Computed values

| formula | space group | observed | functional | isotropic shear modulus μ (Hill approximation) [GPa] | isotropic Young's modulus in the Voigt–Reuss–Hill (VRH) scheme [GPa] | single-crystal elastic constant C11 [GPa] | single-crystal elastic constant C12 [GPa] | single-crystal elastic constant C13 [GPa] | single-crystal elastic constant C33 [GPa] |
|---|---|---|---|---|---|---|---|---|---|
| MnFeNi | P3m1 | MnFeNi (alloy, Fm-3m): shear modulus = 76.1 GPa (293 K) | SevenNet-0 (machine-learned potential) | 108.8 | 290.3 | 531.2 | 249.0 | 139.5 | 522.9 |